Compound  Space group  System  Functional  Remark  Result  measured
one Bi atom on free-standing graphene with a trivacancy  -  -  RPBE on r2SCAN+rVV10 geometries  the same calculation in r2SCAN+rVV10 missed its lab check  maximum binding energy over all sites, relative to the free atom (positive = bound) 3.35 eV; penetration transition-state energy vs. free atom -0.15 eV; ΔE_min (ref. adatom on pristine sheet) -3.46 eV; energy relative to an adatom on the pristine sheet at the transition state for passing through -0.26 eV  -
NH3(ads) on clean Au(111)  -  non-dissociative adsorption, θ = 0.86 nm⁻²  rev-vdW-DF2  the same calculation in r2SCAN+rVV10 missed its lab check; the real surface's reconstruction is left out  electronic adsorption energy ΔE_ads, exothermic negative -0.60 eV  -
InCu4Mg  F-43m, cubic  -  r²SCAN  -  a-axis lattice constant 6.986 Å  a = 7.059 Å (diffraction)
underdense amorphous InGaZnO4 of density 4.75 g/cm³  -  O atom (bonded to 2 In and 1 Zn; 3.71 Å from the defect) at interstitial H (charge +1; as a hydroxyl; nearest metals Ga at 2.5 Å, In at 2.8 Å, In at 2.9 Å, In at 3.0 Å and In at 3.0 Å)  HSE06 on r2SCAN geometries  such values missed their lab check; a learned potential made the glass; includes a lasting rearrangement of the glass; the sign means little, as η is near 1  nuclear quadrupole coupling constant C_Q of ¹⁷O -3.89 MHz  -
SiH3OH adsorbed on the Si-terminated Mo5Si3(110) surface  -  -  detailed balance with unit sticking on RPBE//rev-vdW-DF2  the same calculation in rev-vdW-DF2 missed its lab check on binding energies  log10 of the desorption rate constant in s⁻¹ at 200 °C 10.1; log10 of the desorption rate constant in s⁻¹ at 300 °C 11.3; log10 of the desorption rate constant in s⁻¹ at 400 °C 12.1  -
ScAl3  Pm-3m, cubic  vacancy-assisted Mo migration, replacing aluminum, paired with a vacancy on the Al sublattice, rich limits from elemental solids or vacancy formation energy falling to zero, secondary compounds ignored  r²SCAN  this method missed its lab check; diffusion in real samples may be far faster  Al-rich activation energy for diffusion via equilibrium vacancies 3.42 eV; Sc-rich activation energy for diffusion via equilibrium vacancies 2.77 eV  -
GaN in the sodium chloride structure with Mg occupying 4.17% of the cation positions and O occupying 4.17% of the anion positions  -  cell and ions relaxed to zero stress, single Ga46Mg2N46O2 SQS cell  r2SCAN+rVV10  this method missed its lab check  energy referenced to the wurtzite polymorph 811.1 meV per formula unit  -
zinc-blende AlAs  F-43m  interstitial Ta  r2SCAN with HSE06 band edges  a lower state may be missing; such peaks were too low in GaN  luminescence peak if a centre of charge +1 captures a hole radiatively 0.90 eV  -
bare Ru(0001)  -  reaction [CH3O3S]* + Ru(EtCp)2 → EtCp* + [CH3O3S]Ru(EtCp)* (Ru(EtCp)2 = bis(ethylcyclopentadienyl)ruthenium) at a full inhibitor layer of methanesulfonic acid (bound by MeSO3H → CH3SO3* + ½ H2; 5.7 per nm²), less one molecule per cell,, 1.57 nm² cell, gas at 10 Pa  transition-state theory on r2SCAN+rVV10  not checked against measurements; from a constrained structure, not a true saddle; the final products' energy is unknown; with estimated vibrations  log10 of the net turnover frequency in s⁻¹ at 150 °C, neglecting competing reactions -81.7; log10 of the net turnover frequency in s⁻¹ at 250 °C, neglecting competing reactions -66.4; log10 of the net turnover frequency in s⁻¹ at 350 °C, neglecting competing reactions -55.9  -
Ge  -  F in an interstitial position paired with O in an interstitial position (F_i–O_i), experimental lattice constants, q = +1  r²SCAN  -  Ge Bader charge (mean of 3 atoms, 4.1 Å from defect centre) 0.02 e; Ge Bader charge (mean of 3 atoms, 4.2 Å from defect centre) 0.01 e; Ge Bader charge (mean of 2 atoms, 4.4 Å from defect centre) 0.02 e  -
H-transfer step from adsorbed SiH3Cl to the Cu(111) surface, SiH3Cl* → SiH2Cl* + H*  -  -  optB88-vdW//rev-vdW-DF2  not checked against measurements  energy of reaction with all species adsorbed separately -0.44 eV  -
unsupported 8-cation-layer (011) slab cleaved from ferroelectric o-HfO2 (Pca21)  -  clean slab at -3% equibiaxial strain, polar axis along [001]  HSE06 on r2SCAN+rVV10 geometries  not checked against measurements  bulk energy difference ΔE (equally strained parent crystal minus unstrained monoclinic P21/c) 155.9 meV per cation  -
the gas-phase insertion AlH(CH3)2 + SiF2 → AlH(SiF2CH3)(CH3)  -  -  ωB97X-D3(BJ)  -  Hirshfeld charge of the aluminum atom in the product 0.47 e; Hirshfeld charge of the silicon atom in the product 0.34 e  -
wurtzite Al0.67Sc0.33N doped with 4.17% La on the cation sites  -  no applied stress, one quasirandom Al30Sc16La2N48 supercell, single-domain homogeneous reversal by way of the h-BN-type structure  r2SCAN+rVV10  -  saddle-point volume per cation site 22.77 Å3; lattice parameter ratio c/a of the transition-state structure 1.270; calculated band gap (at the transition state) 1.68 eV  -
cubic In2O3  -  Cl in an interstitial position (Cl_i)  DD-RSH-CAM  a lower state may be missing; the host's gap may be too wide; this method missed its lab check  ε(+/3+) − Ev 1.38 eV; Ec − ε(+/3+) 2.30 eV; ε(−/+) − Ev 2.51 eV; Ec − ε(−/+) 1.17 eV  -
isolated V⁰–Te⁰ atom pair  -  lowest electronic state found, positive when Te carries the partial positive charge  scalar-relativistic r2SCAN  -  μ at 0.3 Å separation 1.11 D; μ at 0.35 Å separation 1.86 D; μ at 0.4 Å separation -0.38 D; μ at 0.45 Å separation -2.28 D; μ at 0.5 Å separation -1.06 D; μ at 0.6 Å separation -0.44 D  -
Cl transfer from TiCpCl3* to AlCl2* giving TiCpCl2* and AlCl3* on Al-terminated γ-TiAl(110)  -  -  r2SCAN+rVV10//rev-vdW-DF2  this method puts whole depositions too far uphill; the energy of spin polarization is rev-vdW-DF2's; the slab's lower magnetic state isn't used  energy of reaction with all species adsorbed separately -1.12 eV  -
reaction Rh(MeCp)* → Rh* + (MeCp)* on Rh(211)  -  -  rev-vdW-DF2  -  dTS(Rh-C), breaking bond 2.87 Å; absolute value of the transition-state imaginary frequency, frozen slab 27 cm^-1; Bader charge on the adsorbate in the transition state (net) -0.16 e; zero-point energy correction to the forward activation energy -0.02 eV  -
H2O adsorbed on the α-cristobalite SiO2 (101) surface (4.9 single silanols nm⁻²)  -  non-dissociative adsorption, θ = 0.61 nm⁻²  r2SCAN+rVV10  -  H-bond distance (shortest), adsorbate O-H donor, H···O acceptor 1.80 Å; largest change in O-H bond length on adsorption 0.021 Å  -
hydroxylated w-ZnO(0001) with a bridging OH coverage of 5.6 nm⁻²  -  surface O atom (bonded to 2 H and Zn; donating 2 H bonds to O; 0.6 Å above the adsorbate-free surface's top heavy atom) beside reacted EtOH (split into C2H5O (on Zn) and H (on O)), surface coverage 0.92 nm⁻²  r2SCAN+rVV10  the slab has an unscreened polarization field; other products may be lower  min. O-H bond distance 0.99 Å; d_max(O–H) 1.03 Å; bond length d(O-Zn) 2.03 Å; minimum hydrogen–acceptor distance in hydrogen bonds donated to oxygen 1.52 Å  -
Si  -  substitutional Ga paired with substitutional Ga (Ga_Si–Ga_Si), charge -1, spin 1/2, about D3d symmetry, nucleus: Si with 4 Si at 2.36 Å, 6.54 Å from the atom with the most spin, mean of 6 alike  PBEsol on HSE06 geometries  -  spin density integrated over the atom's Voronoi cell 0.003 electrons  -
gas-phase reaction HfCl4 + Si(NH2)(OSiH3)3 → Hf(NHSi(OSiH3)3)Cl3 + HCl  -  second reactant: a molecular model of an amino group on oxide; surface modeled: silicon oxynitride  PBE0-D3(BJ)//ωB97X-D3(BJ)  not checked against measurements; the pair has a much lower bound form, so the molecule may stay on the site instead; the new group bends back onto the metal, which a surface may not allow  enthalpy change of the reaction at 298 K 27.6 kJ mol⁻¹  -
conversion of [Pb(H2O)6]²⁺ to [PbF(H2O)3]⁺ in water by uptake of one F⁻ ion and loss of 3 H2O  -  -  DLPNO-CCSD(T)/CBS//B3LYP-D4 plus ωB97M-V/SMD solvation with no outer waters  the same calculation in ωB97M-V/SMD missed its lab check; the method's mean absolute error on like measurements is 9.5 log units  common logarithm of the equilibrium binding constant at 25 °C 19.9  -
gas-phase dissociative ionization e⁻ + AlCpCl2 → AlCpCl⁺ + Cl + 2 e⁻  -  -  PBE0-D3(BJ)//ωB97X-D3(BJ)  not checked against measurements  thermochemical threshold at 0 K 10.66 eV  -
cyclo[CCCH2CHCHCHCHCH2]* → cyclo[CCCH2CHCHCHCHCH]* + H* on Al/Ir-terminated IrAl(110)  -  -  harmonic transition-state theory on r2SCAN+rVV10//rev-vdW-DF2  the same calculation in rev-vdW-DF2 missed its lab check on barriers  log10 of the forward rate coefficient in s⁻¹ at 200 °C -3.4; log10 of the forward rate coefficient in s⁻¹ at 300 °C -0.4; log10 of the forward rate coefficient in s⁻¹ at 400 °C 1.7; lg(k_rev/s⁻¹) at 300 °C, site-normalised, unit coverages -0.3  -
cubic ZrN  -  B substitutional on N (B_N)  r²SCAN  not checked against measurements  isotropic elastic dipole (positive for lattice expansion) 8.0 eV  -
H-transfer step from adsorbed HCN to the Ni(111) surface, HCN* → CN* + H*  -  -  harmonic transition-state theory on optB88-vdW//rev-vdW-DF2  the same calculation in rev-vdW-DF2 missed its lab check on barriers  log10 of the forward rate coefficient in s⁻¹ at 200 °C 3.6; log10 of the forward rate coefficient in s⁻¹ at 300 °C 5.5; log10 of the forward rate coefficient in s⁻¹ at 400 °C 6.8; lg(k_rev/s⁻¹) at 300 °C, site-normalised, unit coverages 5.0; log10 of the reactive sticking coefficient at 300 °C 0.0  -
GaAs  -  O substitutional on As (O_As), q = 0, 1 unpaired e⁻, off-site O  PBEsol (partly with r2SCAN force constants) + T-matrix  not checked against measurements; leaves out scattering by the defect's spin or reorientation; rough, as it relaxed to another structure than r2SCAN's; that move may be an artifact of one k-point  frequency of resonant phonon scattering 3.2 THz  -
Mo/Si-terminated A15 Mo3Si(100) roughened by 0.5 monolayer of its own atoms on random lattice sites  -  mean of 2 samples, 95 Å² surface cell  r2SCAN + Boltzmann transport  this method missed its lab check on pure metals  non-specularity 1 − p of electron scattering (0 if specular) 0.819; current-direction-averaged slope of film resistivity versus inverse thickness per surface, thick-film limit 16.35 μΩ cm nm; Δρ·d per surface (thick-film limit, current along the less resistive of two orthogonal surface axes) 15.81 μΩ cm nm; resistivity increase times film thickness per surface in the thick-film limit, for current along the more resistive of two perpendicular surface axes 16.89 μΩ cm nm  -
WS2/CuBiP2S6 heterostructure (monolayer on polar monolayer)  -  2×2 on 1×1 supercell, polar layer strained to match, polarization pointing away from WS2, which sits on the Cu-free side  optB86b-vdW  not checked against measurements  valence band maximum with respect to the top-surface vacuum level -5.887 eV; energy of the conduction band bottom with the top-side vacuum level set to zero -4.385 eV  -
the reaction CHOH* → COH* + H* on N/Ti-terminated TiN(100)  -  -  harmonic transition-state theory on optB88-vdW//rev-vdW-DF2  the same calculation in rev-vdW-DF2 missed its lab check on barriers  log10 of the forward rate coefficient in s⁻¹ at 200 °C 1.8; log10 of the forward rate coefficient in s⁻¹ at 300 °C 3.9; log10 of the forward rate coefficient in s⁻¹ at 400 °C 5.3; lg(k_rev/s⁻¹) at 300 °C, site-normalised, unit coverages 10.6  -
gaseous As(NH2)3  -  -  PBE0-D3(BJ)  -  min. d(As-N) (central atom–ligand) 1.843 Å; upper end of the range of central As to ligand N distances 1.856 Å; intrinsic atomic orbital (IAO) charge of the central As atom 0.95 e; QTAIM atomic charge q(As) at the central atom 1.50 e  -